Calculated properties

According to GFN1-xTB (tight binding), a sheet of WMoS4 has a mean in-plane stiffness (2D Young's modulus) of 95.40 N/m.
According to GGA-PBE, HfMnO3 (#161) has a volume per atom of 12 A^3/atom.
According to GW (G0W0@PBE), SeS2 (C2) (at 4 GPa) has a calculated direct band gap of 1.476 eV.
At the r²SCAN+rVV10 level, LuLaMgO4 (#107) shows a conduction-band effective mass of 0.54 m_0.
At the GW (G0W0@PBE) level, Mo3WS6Se2 (#6) (+1% uniaxial strain along [010], other dimensions held) shows a calculated bandgap of 1.2 eV.
Experiment gives unstrained BaSnO3 (Pm-3m) a volume of 13.87 Å³/atom (diffraction). At the GGA-PBEsol level, cubic barium stannate (#221) (+1% biaxial strain in the (111) plane) shows a volume per atom of 14 A^3/atom.
In experiments on Al (cubic, Fm-3m), the density is 2.702 g/cm³. According to GGA-PBEsol, hexagonal close-packed aluminum has a crystal density of 2.747 g/cm³, a mean nearest-neighbor separation of 2.839 angstrom, an a of 2.839 angstrom, a c of 4.672 angstrom and a mean distance between the aluminum site and the 12 closest atoms of 2.847 angstrom.
At the r²SCAN level, ZnCdMg6S8 (#65) shows a conduction-band effective mass of 0.34 m_0.
As measured, unstrained Pt3Fe (disordered, Fm-3m) has a saturation moment per atom of 1 μB (disordered by plastic deformation, 24.9 at.% Fe). At the LAK level, Pt3Fe (#123) (+1.5% biaxial strain in the (001) plane) shows a magnetization M of 0.0 μB per atom.
At the GGA-PBE level, Mg2SnGeO6 (R3) shows a volume per atom of 11 A^3/atom.
At the r²SCAN level, TiZrSr2O6 (#123) (at 4 GPa) shows a volume per atom of 13 A^3/atom.
According to PBE+U, Ag5MnEu3 (#148) has a magnetization M of 0.0 μB per atom.
According to PW91, Co3Ti3GeSi2 (#189) (at 12 GPa) has a calculated bandgap of 0.0 eV.
At the LDA level, AgCoO2 (silver cobalt oxide) (#166) shows a ΔEf of -0.9 eV atom⁻¹.
According to GGA-PBE, NbZrN2 (#123) has a volume per atom of 11 A^3/atom.
According to GGA-PBEsol, CoTi (#221) (+0.75% biaxial strain in the (001) plane) (remark: without LO-TO splitting) has a highest Γ-point phonon frequency of 233 1/cm.